First-principles data

When zinc blende cadmium sulfide [F-43m, #216] is calculated with r2SCAN, the bulk modulus K is 60 GPa. Experimentally, CdS (P63mc) has a bulk modulus of 62 GPa.
When α-ZrCr2 is calculated with PBEsol, the elastic tensor component C33 is 265 GPa, the elastic tensor component C44 is 58.9 GPa and the elastic tensor component C66 is 58.9 GPa.
We ran SCAN on CsInCl3 [I4/m, #87] and found that its length of lattice vector a is 17.017 Å and its lattice constant c is 11.062 Å.
We ran vdW-DF2 on SrCd2Sb2 [P-3m1, #164] and found that its V/N is 34 Å^3/atom. Measurements on it find a volume of 30.04 Å³/atom (diffraction).
We ran r2SCAN0 on Rb5Li6B11O22 [C2, #5] and found that its E_f is -2.5 eV atom⁻¹.
When B1 ytterbium arsenide is calculated with LDA, the local spin moment on Yb is 0.00 μ_B. In the lab, it shows an ordered moment of 0.85 μB (for Yb).
When Be3Mn4Si3O12S [P-43n, #218] is calculated with SCAN, the bulk modulus K is 124 GPa. In the lab, it shows a bulk modulus of 111 GPa (helvite, single crystal, single-crystal compression).
When Cu2MnIn [Fm-3m, #225] is calculated with RPBE, the magnetic moment per atom is 1.0 μB/atom. Experimentally, it has a saturation moment per atom of 1 μB (moment per Mn).